Simulation summary

crystal  symmetry  case  observed  theory  result
InSn  No. 123  at p = 2 GPa  -  DFT-PBEsol  a 3.147 Å; lattice constant c 5.082 Å; ρ 7.702 g/cm³; avg. NN distance rNN 3.147 Å; shortest Sn nearest-neighbour distance 3.147 Å; longest Sn bond length in the first coordination shell 3.378 Å
Ca2PdH4  No. 139  -  -  DFT (r2SCAN)  a 3.547 Å; lattice constant c 13.80 Å; ρ 3.647 g/cm³; avg. NN distance rNN 1.987 Å
MgHf2Au3  P4/mmm  at 7.5 GPa  -  DFT (r2SCAN)  a 3.099 Å; lattice constant c 11.03 Å; ρ 15.25 g/cm³; avg. NN distance rNN 2.838 Å; shortest Au nearest-neighbour distance 2.776 Å; longest Au bond length in the first coordination shell 3.099 Å
RhPdZnAl  No. 99  uniaxial strain ε = +1.5% along [110]  -  DFT (r2SCAN)  a 3.043 Å; lattice constant c 5.912 Å; ρ 9.155 g/cm³; avg. NN distance rNN 2.575 Å; shortest Pd nearest-neighbour distance 2.620 Å; longest Pd bond length in the first coordination shell 3.043 Å
thortveitite-type Cd2V2O7  -  -  a = 7.079, c = 4.976 Å (powder X-ray diffraction, on the paper's own axes)  DFT (r2SCAN)  a 7.058 Å; b-axis length 9.063 Å; lattice constant c 5.006 Å; ρ 4.668 g/cm³; avg. NN distance rNN 1.808 Å; interaxial angle β in the conventional cell 102.9 degrees
ordered CoGa0.5Al0.5  No. 123  -  -  DFT (r2SCAN)  a 2.835 Å; lattice constant c 5.651 Å; ρ 7.842 g/cm³; avg. NN distance rNN 2.452 Å
Cu2SiS2Se  No. 44  -  -  DFT (r2SCAN)  a 3.744 Å; b-axis length 11.05 Å; lattice constant c 5.372 Å; ρ 4.458 g/cm³; avg. NN distance rNN 2.205 Å
PtCoO2  R-3m  -  a = 2.82, c = 17.8 Å (delafossite)  DFT (r2SCAN)  a 2.823 Å; lattice constant c 17.79 Å; ρ 11.61 g/cm³; avg. NN distance rNN 1.921 Å
Cs2CdSnCl6  No. 225  -  -  hybrid DFT (HSE06)  a 10.89 Å; ρ 3.654 g/cm³; avg. NN distance rNN 2.900 Å
CaAg2GeS4  I222  +1.5% uniaxial strain along [100]  -  hybrid DFT (HSE06)  a 6.918 Å; b-axis length 7.143 Å; lattice constant c 7.210 Å; ρ 4.257 g/cm³; avg. NN distance rNN 2.379 Å; shortest Ca nearest-neighbour distance 2.888 Å
MgSc2HfN4  No. 10  uniaxial strain ε = +2% along [100]  -  DFT (r2SCAN)  a 5.572 Å; b-axis length 3.170 Å; lattice constant c 5.479 Å; ρ 6.354 g/cm³; avg. NN distance rNN 2.234 Å; shortest Sc nearest-neighbour distance 2.225 Å
Al3PSb2  I-4m2  -3% biaxial strain in the (001) plane  -  DFT (r2SCAN)  a 4.077 Å; lattice constant c 18.32 Å; ρ 3.877 g/cm³; avg. NN distance rNN 2.517 Å; shortest Al nearest-neighbour distance 2.420 Å; longest Al bond length in the first coordination shell 2.616 Å